La3SbTe3 (P213) | DFT (PBEsol) | atomic volume 30.9 Å^3/atom
BiAlTeO6 (Pna21) | DFT (r2SCAN) | atomic volume 11.7 Å^3/atom
Na2Cd3SnO6 (C2/m) | DFT (r2SCAN) | atomic volume 12.5 Å^3/atom
Ti3Sn2C2 (P-3m1) | DFT (r2SCAN) | atomic volume 15.0 Å^3/atom
Ti10Hg7N6 (P2/m) | DFT (r2SCAN) | atomic volume 14.9 Å^3/atom
CoNi3Pt2 (P2/m) | DFT (r2SCAN) | atomic volume 12.4 Å^3/atom
K12Cd6Te11 (Cm) | r2SCAN+rVV10 | atomic volume 37.9 Å^3/atom
HfSb (P63/mmc) | r2SCAN+rVV10 | atomic volume 24.5 Å^3/atom
Ba2CdMnO4 (P3121) | r2SCAN+U | atomic volume 18.6 Å^3/atom
CaSc2O (P4/nmm) | DFT (r2SCAN) | atomic volume 19.5 Å^3/atom
Zn2TaN3 (Cmc21) | DFT (r2SCAN) | atomic volume 12.6 Å^3/atom
CeRh2As (Pnma) | DFT (r2SCAN) | atomic volume 17.9 Å^3/atom
anatase titanium dioxide | DFT (r2SCAN) | atomic volume 11.4 Å^3/atom [experimental value: volume 11.37 Å³/atom (298 K, diffraction)]
Ta7C6 (I4/mmm) | DFT (r2SCAN) | atomic volume 11.8 Å^3/atom
Ta5Si4 (P21/c) | DFT (r2SCAN) | atomic volume 15.6 Å^3/atom
K4O(SO4) (Cmc21) | r2SCAN+rVV10 | atomic volume 18.9 Å^3/atom
SrHfAsN (P4/nmm) | DFT (r2SCAN) | atomic volume 22.1 Å^3/atom
Ta4WC4 (I4/m) | DFT (r2SCAN) | atomic volume 11.8 Å^3/atom
Ni8CrGe7Te8O48 (P1) | r2SCAN+U | atomic volume 10.5 Å^3/atom
Zr2IrAu2Zn (Amm2) | DFT-LDA | atomic volume 17.1 Å^3/atom
Zn23SiS24 (Cm) | DFT (r2SCAN) | atomic volume 19.8 Å^3/atom
HfSe2S (P21/m) | DFT (r2SCAN) | atomic volume 23.2 Å^3/atom
Ti5NiCd2 (P4mm) | DFT (r2SCAN) | atomic volume 17.0 Å^3/atom
Na3V(SO4)3 (R-3) | DFT (r2SCAN) | atomic volume 12.2 Å^3/atom [experimental value: volume 12.47 Å³/atom (293 K, diffraction)]